Calculated properties

formula & symmetry & case & measured & functional & remark & result \\
\hline
hexagonal AlMn$_3$Nb$_2$ & P6$_3$/mmc, no. 194 & - & - & r2SCAN+rVV10 & - & mean atomic volume 14.6 Å³ per atom \\
orthorhombic InSbSn$_2$(011) slab & Pmmn, no. 59 & - & - & r2SCAN+rVV10 & - & E$_{surf}$ 0.69 J/m2 \\
tetragonal FeN & P4$_2$/mmc, no. 131 & - & - & r2SCAN meta-GGA & - & calculated band-gap energy 0.00 eV \\
tetragonal FeIr & I4$_1$/amd, no. 141 & - & - & r2SCAN meta-GGA & - & mean atomic volume 13.2 Å³ per atom \\
tetragonal GaNaSe$_2$ & I4/mcm, no. 140 & - & - & r2SCAN+rVV10 & - & formation energy from the elements -1.00 eV/atom \\
AuSb4P5 & P21 & - & - & r2SCAN+rVV10 & - & density 5.86 g/cm³; energy relative to competing phases 68 meV atom⁻¹; atomization energy per atom 3.24 eV/atom; density of states at the Fermi level 0.15 per eV per atom \\
GaNbO3 & Fd-3m & - & - & r2SCAN meta-GGA & - & formation energy from the elements -2.17 eV/atom \\
monoclinic Ba$_3$Bi$_4$Zn$_3$ & C2/c, no. 15 & - & - & r2SCAN meta-GGA & - & mean atomic volume 34.1 Å³ per atom \\
monoclinic B$_2$S$_2$Se & Cc, no. 9 & - & - & r2SCAN+rVV10 & - & density 3.68 g/cm³; energy relative to competing phases 86 meV atom⁻¹; atomization energy per atom 4.60 eV/atom \\
monoclinic In$_2$O$_4$Sn & Pc, no. 7 & - & - & r2SCAN+rVV10 & - & formation energy from the elements -1.74 eV/atom \\
tetragonal AsLiN$_2$ & I-42d, no. 122 & - & - & r2SCAN meta-GGA & - & density 4.21 g/cm³; energy relative to competing phases 49 meV atom⁻¹; atomization energy per atom 3.75 eV/atom \\
Ba3(AsO4)2 & R-3m & - & density 5.6 g/cm³ (trigonal) & r2SCAN meta-GGA & - & density 5.57 g/cm³; energy relative to competing phases -171 meV atom⁻¹; atomization energy per atom 5.18 eV/atom \\
Sc3InO6 & Ia-3 & - & - & r2SCAN meta-GGA & - & formation energy from the elements -3.33 eV/atom \\
monoclinic Gd$_2$NbO$_5$ & C2/m, no. 12 & - & - & r2SCAN meta-GGA & - & density 7.20 g/cm³; energy relative to competing phases 6 meV atom⁻¹; atomization energy per atom 7.03 eV/atom \\
beta-InSe & P63/mmc & - & band gap 1.34 eV (single crystal, 17 K, optical absorption edge) & G0W0 with spin-orbit coupling & - & calculated band-gap energy 1.45 eV \\
orthorhombic GeO$_2$Ti & Pmmn, no. 59 & - & - & r2SCAN+U & the magnetic order is undecided & max. atomic moment 0.67 μB; net magnetization 0.00 T; abs(P(E$_F$)) 0.00 %; magnetic energy difference ΔE = E$_{other}$ − E$_{FM}$ (lowest-energy other order) -4 meV per magnetic atom \\
tetragonal IrLiMn$_2$Pt$_2$ & P4/mmm, no. 123 & - & - & r2SCAN meta-GGA & - & bulk elastic modulus 132 GPa \\
La3AlO & Pm-3m & - & - & derived from VASP (SCAN) and from the RPA on formation and cohesion (on r2SCAN's orbitals) & - & absolute difference between the RPA and DFT formation energies 0.07 eV/atom \\
tetragonal Cr$_2$La$_3$N$_{10}$Sr$_2$Ti$_2$ & I4/mmm, no. 139 & double counting: fixed, bands: pbesol, kelvin: 600 & - & PBEsol+DMFT at 600 K with a fixed double counting & - & proportion of states on the magnetic ions at the poorer edge of the DMFT band gap, defined as 0 if the gap is absent or set by a broad band 0.00 % \\
SrBiCdFeO6 & P21 & - & - & r2SCAN+U & - & magnetic moment per atom 0.00 μB/atom \\
Al2TiTe5 & P63/mmc & - & - & r2SCAN+rVV10 & - & formation energy from the elements -0.52 eV/atom \\
orthorhombic B$_2$La$_3$ & Cmmm, no. 65 & - & - & r2SCAN meta-GGA & - & formation energy from the elements -0.14 eV/atom \\
tetragonal AsCdNa & P4/nmm, no. 129 & compare: structure & AsCdNa (Pnma): volume 22.71 Å³/atom (diffraction) & DFT-LDA & - & volume in the local-density approximation 22.07 Å³ per atom; formation energy in the local density approximation -0.361 eV/atom \\
orthorhombic CuHKMoO$_5$ & Pnma, no. 62 & - & - & HSE06 hybrid DFT & - & calculated smallest direct gap 4.04 eV \\